Calculated properties

HSE06@PBE run on AlB₅N₆ (Cm) finished: calculated Eg = 3.97 eV
PBE0 run on manganese dioxide (P4₂nm), +1% uniaxial strain along [110] finished: calculated Eg = 2.98 eV; vs expt.: unstrained MnO2 (P42/mnm): band gap = 0.26 eV (powder)